First-principles data

HSE run on Co₂Pt₃Ni₃ (Cm, No. 8) finished: density of states within about 0.2 eV of the Fermi level = 0.309 states/eV per atom, spin polarisation near the Fermi level = -8.44 %, largest spin moment on one atom = 2.267 μB
PET-OMat-S (machine-learned potential) run on Mn₃Co₄Al (Cmmm, No. 65), 33% unlike-species pairs, Cmmm ordering finished: volume = 11.5 Å³/atom
AM05 run on AlTaNi2 (P4/mmm) finished: volume = 12.7 Å³/atom
rigid-ion Morse (force field) run on Mg2Co5O7 (Imm2) finished: volume = 12.0 Å³/atom
AM05 run on Pt₅NiZn₄ (P4/mmm, No. 123) (remark: doubtful) finished: spin polarisation near the Fermi level = -38.58 %
GGA-PBEsol run on Cs₂AuI₃Br₂ (P1̄, No. 2) finished: volume = 43.0 Å³/atom
TASK run on B2PAs (I-42d) finished: mean electron effective mass = 0.28 m_e
HSE run on Ti₅Co₂ (C2/c, No. 15), under uniaxial strain of +1% in the [010] direction finished: calculated band gap = 0.00 eV
PET-MAD-S 1.6 (machine-learned potential) run on In7P2AsSb4 (R3m) finished: elastic constant C44 = 19.40 GPa, Poisson's ratio (Hill average) = 0.305, Vickers hardness (empirical estimate) = 3.337 GPa, longitudinal speed of sound in a polycrystal = 3.810 km/s, transverse speed of sound in a polycrystal = 2.018 km/s, elastic Debye temperature = 213.3 K
GGA-PBEsol run on SrAl₂PtO₆ (R3̄, No. 148) finished: calculated band gap = 2.66 eV
rev-vdW-DF2 run on MoO₂ (R3m, No. 160) finished: elastic constant C33 = 53.85 GPa, elastic constant C44 = 11.08 GPa, Poisson's ratio (Hill average) = 0.269
PET-MAD-S 1.6 (machine-learned potential) run on Nb3MoC4 (I4/mmm), on the lattice of Zr3MoC4 finished: bulk modulus = 216 GPa
r²SCAN run on Nb₂Ru₅ (R3̄m, No. 166) finished: density = 11.08 g/cm³, mean distance to the nearest neighbour = 2.677 Å, lattice constant a = 2.742 Å, lattice constant c = 47.72 Å, mean distance from the Nb site to its 12 nearest neighbours = 2.801 Å
r²SCAN run on Sn₆GeSi₅ (P3m1, No. 156), (112̄0) biaxial strain, ε = -1.5% finished: energy relative to the unstrained cell = 4.770 meV/atom, mean in-plane stress, positive in tension = -1.927 GPa
HSE run on Y₄FeRuCo₂ (Pm, No. 6), (010) biaxial strain, ε = +1.5% (remark: doubtful: the cell isn't fully relaxed) finished: volume = 22.8 Å³/atom
EV93 run on LiTlTiF₆ (P312, No. 149) finished: calculated smallest direct gap = 3.782 eV
optPBE-vdW run on TiIrCoPt (F4̄3m, No. 216) (remark: without LO-TO splitting) finished: highest zone-center phonon frequency = 169 cm-1
PBE0@PBE run on Ga₂AlP₃ (Cm, No. 8), (010) biaxial strain, ε = -1% finished: calculated smallest direct gap = 2.852 eV
GGA-PBEsol run on InScGe2O7 (C2), on the lattice of YScGe2O7 finished: mean electron effective mass = 0.36 m_e
r²SCAN run on pyrite-type PdF₂ finished: volume = 12.3 Å³/atom; vs experimental value: PdF2 (P42/mnm): volume = 13.64 Å³/atom (diffraction)
r²SCAN run on CeCoNiBi2 (P4/nmm) (remark: doubtful) finished: density of states within about 0.2 eV of the Fermi level = 1.004 states/eV per atom, spin polarisation near the Fermi level = 50.76 %, largest spin moment on one atom = 0.966 μB
r²SCAN run on Ti₈SiGeC₄S₂ (Imm2, No. 44) finished: volume = 12.8 Å³/atom
MACE-MPA-0 (machine-learned potential) run on MnCo3 (R-3m) finished: volume = 11.2 Å³/atom
r²SCAN run on Rb2Sc2Bi2S (I4/mmm) finished: formation energy = -1.15 eV/atom